{"compound": "IrCuAl6 intermetallic", "space_group": "P-6m2", "method": "RPBE", "density of states within about 0.2 eV of the Fermi energy [states/eV per atom]": 0.339}
{"compound": "Ag2TaNbO6", "space_group": "Amm2", "method": "SevenNet-0 (machine-learned potential)", "Hill-averaged shear modulus GH [GPa]": 13.71, "aggregate Young's modulus Y (VRH) [GPa]": 38.42}
{"compound": "Ru4CSi3", "space_group": "R3", "method": "RPBE", "mean atomic volume [Å^3/atom]": 13}
{"compound": "Sn3GeSi2N8", "space_group": "Pm", "system": "+1.6% biaxial strain in the (010) plane, other dimensions held", "method": "DFT (PBE)", "strain energy per atom [meV per atom]": 7.597, "average in-plane stress (tensile positive) [GPa]": 5.501}
{"compound": "KGeSbBr2", "space_group": "P-6m2", "system": "at 1.5 GPa", "method": "DFT (PBE)", "mean atomic volume [Å^3/atom]": 35}
{"compound": "BiVSe4", "space_group": "P-6m2", "method": "r2SCAN+rVV10", "total DOS at the Fermi energy [states/eV per atom]": 0.446, "spin polarisation of the electronic states near the Fermi level [%]": 25.86, "largest local magnetic moment (spin contribution) [μB]": 1.250}
{"compound": "hafnium zirconium niobium nitride HfZrNbN3", "space_group": "I4mm", "system": "+2% biaxial strain in the (110) plane", "method": "r2SCAN meta-GGA", "strain along the (110) plane normal [%]": -0.744}
{"compound": "CrCl3", "system": "sheet, +1% biaxial strain in its plane", "method": "MACE-MPA-0 (machine-learned potential)", "remark": "without LO-TO splitting", "highest Γ-point phonon frequency [cm^-1]": 346}
{"compound": "lead strontium zirconium oxide PbSrZr2O6", "space_group": "P4mm", "method": "r2SCAN meta-GGA", "calculated band gap [eV]": 3.5}
{"compound": "GaCuSiO4", "space_group": "I2_12_12_1", "system": "at 3 GPa", "method": "PET-MAD-S 1.6 (machine-learned potential)", "mean atomic volume [Å^3/atom]": 11}
{"compound": "potassium silver cobalt fluoride K2AgCoF6", "space_group": "Fm-3m", "method": "SevenNet-0 (machine-learned potential)", "lowest zone-center optical phonon frequency (negative if imaginary) [cm^-1]": -68.38}
{"compound": "RuFeTe4", "space_group": "P2/m", "method": "DFT-LDA", "incompressibility [GPa]": 123}
{"compound": "ordered CdSe0.5Te0.5", "space_group": "P3m1", "system": "-1% biaxial strain in the (11-20) plane", "method": "DFT (PBE)", "calculated band gap [eV]": 0.3}
{"compound": "Zn2STe", "space_group": "P-4m2", "system": "-1.5% biaxial strain in the (110) plane", "method": "Stillinger-Weber (force field)", "lowest zone-center optical phonon frequency (negative if imaginary) [cm^-1]": 121.1}
{"compound": "Cu2PF", "space_group": "P-4m2", "method": "vdW-DF-cx", "remark": "doubtful: it relaxed to a cell whose proportions differ from the given one's by over 8%", "lowest zone-center optical phonon frequency (negative if imaginary) [cm^-1]": 64.19}
{"compound": "CrCo2Al", "space_group": "Fm-3m", "system": "+2.4% biaxial strain in the (001) plane", "method": "DFT (PBEsol)", "remark": "doubtful", "strain energy per atom [meV per atom]": 9.079}
{"compound": "AsGaSe2Te", "space_group": "R3m", "method": "PBE+D3(BJ)", "mean atomic volume [Å^3/atom]": 24}
{"compound": "antimony telluride", "space_group": "R-3m", "system": "-3% biaxial strain in the (0001) plane", "method": "DFT-LDA", "strain energy per atom [meV per atom]": 13.96, "average in-plane stress (tensile positive) [GPa]": -2.418}
{"compound": "strontium zirconium iodide SrZrI2", "space_group": "P-3m1", "method": "SevenNet-l3i5 (machine-learned potential)", "incompressibility [GPa]": 42}
{"compound": "molybdenum disulfide", "system": "two-dimensional (2D) nanosheet, -2.4% biaxial strain in its plane", "method": "DFT (PBE)", "electron affinity [eV]": 4.0}
{"compound": "YPd3 intermetallic", "space_group": "Pm-3m", "system": "on the lattice of YAl3", "method": "DFT (PBEsol)", "incompressibility [GPa]": 77}
{"compound": "barium titanium lead oxide Ba3Ti2PbO9", "space_group": "Cmmm", "method": "r2SCAN meta-GGA", "mean atomic volume [Å^3/atom]": 14}
{"compound": "lanthanum scandium aluminum oxide La2ScAlO6", "space_group": "I4/m", "system": "+0.5% biaxial strain in the (100) plane", "method": "DFT (PBEsol)", "mean atomic volume [Å^3/atom]": 12}
{"compound": "RhNiAl2 intermetallic", "space_group": "P4/mmm", "system": "at 6 GPa", "method": "DFT (PBE)", "density of states within about 0.2 eV of the Fermi energy [states/eV per atom]": 0.418, "mean magnitude of the group velocity on the Fermi surface [10⁵ m/s]": 4.772}
{"compound": "epsilon-gallium telluride", "method": "PET-OMat-S (machine-learned potential)", "remark": "doubtful: it includes the strain energy of another functional's geometry", "relative energy E_rel (reference: P63/mmc structure) [meV per atom]": 0.32}
{"compound": "VZr3C2N2", "space_group": "R3m", "method": "r2SCAN meta-GGA", "density of states within about 0.2 eV of the Fermi energy [states/eV per atom]": 0.344}
{"compound": "AlBP2", "space_group": "P3m1", "method": "r2SCAN meta-GGA", "remark": "doubtful: it includes the strain energy of another functional's geometry", "enthalpy of formation [eV atom⁻¹]": 0.0}
{"compound": "Hf4CoIr3Sb4", "space_group": "P-43m", "system": "-1.5% uniaxial strain along [111]", "method": "r2SCAN meta-GGA", "calculated minimum direct energy gap [eV]": 1.224}
{"compound": "hafnium tin platinum selenide HfSn2PtSe8", "space_group": "C2/m", "method": "DFT (PBEsol)", "remark": "doubtful: the gap is so narrow that the bands may be crossed or inverted", "calculated band gap [eV]": 0.1}
{"compound": "zinc silicate", "space_group": "I-42d", "system": "+1.2% uniaxial strain along [001]", "method": "DFT (PBEsol)", "unit-cell edge length a [angstrom]": 6.998, "cell length c [angstrom]": 6.515, "theoretical density [g cm⁻³]": 4.639, "average distance from each atom to its closest neighbor [angstrom]": 1.738, "minimum first-shell coordination distance d_min of O [angstrom]": 1.649, "longest O bond length in the first coordination shell [angstrom]": 1.649, "experiment": "unstrained Zn2SiO4 (I-42d): a = 7.007, c = 6.464 Å (diffraction structure refinement); unstrained Zn2SiO4 (willemite, R-3): density = 3.9 g/cm³"}
{"compound": "Au5Sn intermetallic", "space_group": "R32", "method": "DFT (PBEsol)", "enthalpy of formation [eV atom⁻¹]": -0.1, "experiment": "formation enthalpy = -34.8 kJ/mol (ζ′, hcp)"}
{"compound": "CsSb2Se6", "space_group": "Fd-3m", "method": "LAK", "remark": "doubtful: it includes the strain energy of another functional's geometry", "enthalpy of formation [eV atom⁻¹]": -0.2}